{"compound": "In3Se4", "space_group": "R-3m", "method": "BEEF-vdW", "density of states within about 0.2 eV of the Fermi level [states/eV per atom]": 0.183}
{"compound": "C3H6NSb", "space_group": "C2/c", "system": "P = 2 GPa", "method": "HSE06+D3(BJ)", "calculated smallest direct gap [eV]": 4.235}
{"compound": "Ir2CoRuSi2", "space_group": "P3m1", "method": "r2SCAN meta-GGA", "volume [Å³ per atom]": 12.9}
{"compound": "MoCrGaC", "space_group": "P-3m1", "method": "PET-OMat-S (machine-learned potential)", "lowest optical phonon at the zone centre (negative if imaginary) [cm⁻¹]": 82.60}
{"compound": "TiNiSi4", "space_group": "F222", "method": "MACE-MPA-0 (machine-learned potential)", "volume [Å³ per atom]": 13.0}
{"compound": "CS14", "space_group": "R-3m", "method": "rVV10", "lowest optical phonon at the zone centre (negative if imaginary) [cm⁻¹]": 34.98}
{"compound": "B6As5Sb", "space_group": "Pm", "method": "PET-OMat-S (machine-learned potential)", "bulk modulus [GPa]": 119}
{"compound": "La2SiO5", "space_group": "C2/c", "system": "-3% biaxial strain parallel to (001)", "method": "r2SCAN meta-GGA", "volume [Å³ per atom]": 15.5}
{"compound": "BiVO4", "space_group": "Cmcm", "method": "r2SCAN meta-GGA", "volume [Å³ per atom]": 16.0, "expt.": "BiVO4 (Pbcn): volume = 13.51 Å³/atom (diffraction)"}
{"compound": "Ga2S2Te", "space_group": "R-3m", "system": "-3% biaxial strain parallel to (0001)", "method": "DFT-LDA", "volume [Å³ per atom]": 19.9}
{"compound": "AlOCl", "system": "sheet, on the lattice of VOCl", "method": "BLYP", "ionization energy [eV]": 7.87}
{"compound": "SiSe2", "space_group": "I4/mcm", "method": "PET-OMat-S+D3(BJ) (machine-learned potential)", "volume [Å³ per atom]": 29.3, "expt.": "SiSe2 (Ibam): volume = 28.25 Å³/atom (diffraction)"}
{"compound": "La2Ni2SnSiAs2", "space_group": "P4mm", "method": "DFT (PBEsol)", "formation energy [eV per atom]": -0.83}
{"compound": "Ni4BiSn2Sb", "space_group": "I4/mmm", "method": "DFT (PBEsol)", "lowest optical phonon at the zone centre (negative if imaginary) [cm⁻¹]": -91.06}
{"compound": "Y2Hf2Ni3", "space_group": "R-3m", "method": "DFT (PBEsol)", "calculated band gap [eV]": 0.00}
{"compound": "C6H8N2O2", "space_group": "P21/c", "system": "P = 4.5 GPa", "method": "HSE06+D3(BJ)", "calculated band gap [eV]": 2.98}
{"compound": "LuPt2Ni", "space_group": "P4/mmm", "method": "r2SCAN meta-GGA", "formation energy [eV per atom]": -0.90}
{"compound": "GeSi5", "space_group": "P2/c", "system": "+1% biaxial strain in the (001) plane", "method": "DFT (PBEsol)", "remark": "doubtful: the gap is so narrow that the bands may be inverted", "electron effective mass [electron masses]": 0.28}
{"compound": "Ba5Sb2OSe", "space_group": "P4/mmm", "method": "HSE06 hybrid DFT", "volume [Å³ per atom]": 37.1}
{"compound": "Mg4IrPtAl2", "space_group": "P-6m2", "method": "DFT (PBEsol)", "elastic constant C33 [GPa]": 129.8, "elastic constant C44 [GPa]": 51.61, "Poisson's ratio (Hill average)": 0.286, "longitudinal speed of sound in a polycrystal [km/s]": 5.074, "transverse speed of sound in a polycrystal [km/s]": 2.778, "elastic Debye temperature [K]": 355.5}
{"compound": "Cd3Zn5S6Se2", "space_group": "P3m1", "method": "r2SCAN meta-GGA", "calculated band gap [eV]": 1.31}
{"compound": "LaTaN2O", "space_group": "Fmmm", "system": "started as Fmmm", "method": "HSEsol", "calculated smallest direct gap [eV]": 1.589, "median energy of the optical transitions [eV]": 5.334, "expt.": "LaTaN2O (alloy, Imma): band gap = 2.0 eV (optical measurement)"}
{"compound": "Ti3FeTe6", "space_group": "R-3", "method": "r2SCAN meta-GGA", "density [g/cm³]": 6.777, "mean distance to the nearest neighbour [Å]": 2.671, "lattice constant a [Å]": 6.598, "lattice constant c [Å]": 18.82, "mean distance from the Fe site to its 6 nearest neighbours [Å]": 2.629}
{"compound": "RhBiTe", "space_group": "P213", "system": "P = 3 GPa", "method": "HSEsol", "calculated smallest direct gap [eV]": 0.657}
{"compound": "C6Cl2N2S4", "space_group": "P21/c", "system": "P = 4 GPa", "method": "GAM", "electron effective mass [electron masses]": 1.07}
{"compound": "Nb2MoWSe10", "space_group": "P-4m2", "method": "SCAN", "density of states within about 0.4 eV of the Fermi level [states/eV per atom]": 0.428}
{"compound": "La2YMn4Sn4", "space_group": "Immm", "method": "HISS", "remark": "not the ground state", "density of states within about 0.4 eV of the Fermi level [states/eV per atom]": 0.447, "spin polarisation near the Fermi level [%]": -49.40, "largest spin moment on one atom [μB]": 4.531}
{"compound": "TaNbS4", "space_group": "P-3m1", "system": "-2% biaxial strain parallel to (0001)", "method": "r²SCAN+D3(BJ)", "strain normal to the (0001) plane [%]": 0.516}
{"compound": "Ta2Co3Al3", "space_group": "P4mm", "method": "r2SCAN meta-GGA", "density [g/cm³]": 9.460, "mean distance to the nearest neighbour [Å]": 2.558, "lattice constant a [Å]": 3.808, "lattice constant c [Å]": 7.502, "mean distance from the Ta site to its 12 nearest neighbours [Å]": 2.685}
{"compound": "PbBi2HfO6", "space_group": "R3", "method": "DFT (PBEsol)", "onset of strong absorption (10 per μm) [eV]": 2.676, "reflectance at 589 nm [%]": 24.57, "refractive index at 589 nm": 2.966, "extinction coefficient at 589 nm": 0.000, "refractive index at 193 nm": 1.992, "extinction coefficient at 193 nm": 1.841}
{"compound": "In4SeS", "space_group": "P-3m1", "method": "r²SCAN+rVV10", "density [g/cm³]": 6.176, "mean distance to the nearest neighbour [Å]": 2.838, "lattice constant a [Å]": 3.946, "lattice constant c [Å]": 22.74, "mean distance from the In site to its first shell of neighbours [Å]": 2.990}
{"compound": "GeSi8C", "space_group": "R3m", "method": "PET-MAD-S 1.6 (machine-learned potential)", "formation energy [eV per atom]": 0.20}